Simulation summary

According to SevenNet-l3i5 (machine-learned potential), aluminum (Al) [No. 225] (under 8 GPa) has a volume per atom of 15.2 Å³/atom. Measurements on Al (Fm-3m) at ambient pressure find a volume of 16.41 Å³/atom (diffraction). At the DFT (PBEsol) level, Ba3SnS5 [I4/mcm] (+2% biaxial strain in the (001) plane) shows an effective mass of electrons of 0.67 m_0. According to PBE+U, MnMoO3F2 [Cmcm] has a magnetic moment of 0.00 μ_B/atom. According to HSE06@PBE, AlGa2PAs2 [No. 44] has a computed E_g of 2.08 eV.